DFT results

crystal & symmetry & system & experiment & functional & remark & result \\
\hline
ZrSn2PtSe8 & #12 & - & - & rSCAN & - & computed minimum vertical band gap 0.424 eV \\
YAlO3 (yttrium orthoaluminate) & #155 & - & - & PBE & - & lowest optical phonon frequency at Γ (imaginary shown as negative) 123.7 cm^-1 \\
TaVN2 & #187 & +1% biaxial strain in the (0001) plane & - & r2SCAN & - & electronic density of states near the Fermi level (within about 0.2 eV) 0.068 states/eV per atom; total energy per atom referenced to zero strain 4.763 meV atom⁻¹; mean in-plane stress σ∥ (positive = tensile) 7.814 GPa \\
perovskite cesium calcium fluoride & - & +3% biaxial strain in the (001) plane, other dimensions held & - & PBE & - & total energy per atom referenced to zero strain 9.803 meV atom⁻¹; mean in-plane stress σ∥ (positive = tensile) 2.904 GPa \\
InGaAl2N4 & #25 & - & - & PBEsol & - & atomic volume 11.8 Å^3/atom \\
HfZrTi2O8 & #82 & +2.4% biaxial strain in the (001) plane & - & HSE06 & - & computed minimum vertical band gap 4.721 eV \\
macedonite (lead titanate) & - & - & - & PBE & doubtful: it relaxed to a cell whose proportions differ from the given one's by over 8% & computed energy gap 1.91 eV \\
NaCl-type rubidium bromide & - & at 1 GPa & RbBr (Fm-3m) at ambient pressure: volume 40.65 Å³/atom (diffraction) & revTPSS & - & atomic volume 40.0 Å^3/atom \\
Ga3ScO6 & #146 & on the lattice of Ga3AlO6 & - & PBE & - & directional harmonic mean hole mass ⟨1/mh*⟩⁻¹ 2.033 mₑ; Voigt–Reuss–Hill shear modulus 94.33 GPa; Young's modulus (Voigt–Reuss–Hill average) 252.7 GPa; elastic stiffness coefficient c11 420.8 GPa; elastic stiffness coefficient c12 232.1 GPa \\
HfTiN2 & #123 & +2% biaxial strain in the (001) plane & - & PBE & doubtful & total energy per atom referenced to zero strain 14.29 meV atom⁻¹ \\
Zr4Ir7Co & C2/m & - & - & PET-OMat-S (machine-learned potential) & - & Voigt–Reuss–Hill shear modulus 99.89 GPa; Young's modulus (Voigt–Reuss–Hill average) 261.9 GPa \\
CdSnSSe & #123 & on the lattice of PbSnSSe & - & MACE-MPA-0 (machine-learned potential) & without LO-TO splitting & highest phonon wavenumber at q = 0 (without LO–TO splitting) 106 cm^-1 \\
Hf3Si3P8 & #44 & - & - & PW91 & - & electronic density of states near the Fermi level (within about 0.4 eV) 0.340 states/eV per atom \\
GaAl2As2Sb & #156 & - & - & r2SCAN & - & bulk modulus 65 GPa \\
Ba2MnTcO6 & #139 & - & - & PBE+U & - & formation energy -2.60 eV/atom \\
A15 niobium-germanium & - & - & a = 5.152 Å (A15, neutron irradiated to 0.75e19 n/cm2, disordered, X-ray diffraction), density 8.47 g/cm³ (β-W type, X-ray density) & PBEsol & - & lattice parameter a 5.103 Å; density ρ 8.782 g/cm^3; mean NN distance 2.627 Å \\
H2InFeO4 & Pm & - & - & MACE-MPA-0 (machine-learned potential) & not the ground state & bulk modulus 120 GPa \\
ZnAl2O4 spinel & Fd-3m & - & - & PBE & doubtful & directional harmonic mean hole mass ⟨1/mh*⟩⁻¹ 0.882 mₑ \\
Hf2Zr2CN3 & #166 & - & - & PET-MAD-S 1.6 (machine-learned potential) & - & elastic stiffness coefficient c44 174.3 GPa; Poisson's ratio from the Hill-averaged bulk and shear moduli 0.222; polycrystalline longitudinal elastic wave velocity vl 6.347 km/s; polycrystalline transverse sound velocity 3.792 km/s; Debye temperature from elastic constants 543.9 K \\
MoP & P-6m2 & - & - & PBE & - & electronic density of states near the Fermi level (within about 0.2 eV) 0.413 states/eV per atom; average Fermi velocity 5.928 10⁵ m/s \\
Cs2TlBiCl6 & #225 & - & - & HSE06@PBE & - & computed energy gap 2.82 eV \\
tetragonal barium titanate & - & +0.5% biaxial strain in the (001) plane & unstrained BaTiO3 (tetragonal, P4mm): band gap 3.3 eV & GW (G0W0 from LDA) & - & computed energy gap 3.34 eV \\
HfZr2S6 & I4/mmm & - & - & MACE-MPA-0 (machine-learned potential) & - & atomic volume 20.4 Å^3/atom \\
TiNiAl2 & #156 & - & - & EAM (force field) & - & atomic volume 15.7 Å^3/atom \\
YSc2InN4 & #10 & +1.5% biaxial strain in the (001) plane & - & PBEsol & - & atomic volume 12.5 Å^3/atom \\
Pt6Ge2Si & P-6 & - & - & PBEsol & - & electronic density of states near the Fermi level (within about 0.2 eV) 0.200 states/eV per atom; Voigt–Reuss–Hill shear modulus 39.89 GPa; Young's modulus (Voigt–Reuss–Hill average) 112.7 GPa; elastic stiffness coefficient c11 254.4 GPa; elastic stiffness coefficient c12 206.3 GPa; elastic stiffness coefficient c13 196.5 GPa \\
Hf4Zr2NbN7 & #12 & -1.5% uniaxial strain along [001] & - & PBE & - & electronic density of states near the Fermi level (within about 0.4 eV) 0.327 states/eV per atom; total energy per atom referenced to zero strain 2.495 meV atom⁻¹; tension-positive uniaxial stress -4.503 GPa \\
Zn2SnGeO6 & #146 & - & - & TASK & - & computed minimum vertical band gap 2.795 eV \\
CuCl & Fm-3m & - & CuCl (P63mc): volume 21.25 Å³/atom (diffraction) & SevenNet-0 (machine-learned potential) & - & atomic volume 16.6 Å^3/atom \\
InAlO3 & #8 & - & - & SCAN & - & computed minimum vertical band gap 2.741 eV \\
MgCuPCl & #25 & at 6 GPa & - & PET-OMAD-S (machine-learned potential) & - & atomic volume 18.5 Å^3/atom \\
Zr2TiN3 & #12 & C2/m order with 44% unlike pairs & - & PBE & - & lattice parameter a 16.50 Å; b-axis lattice constant 3.179 Å; unit cell dimension c 5.502 Å; density ρ 6.642 g/cm^3; mean NN distance 2.213 Å; conventional-cell β 109.4 degrees \\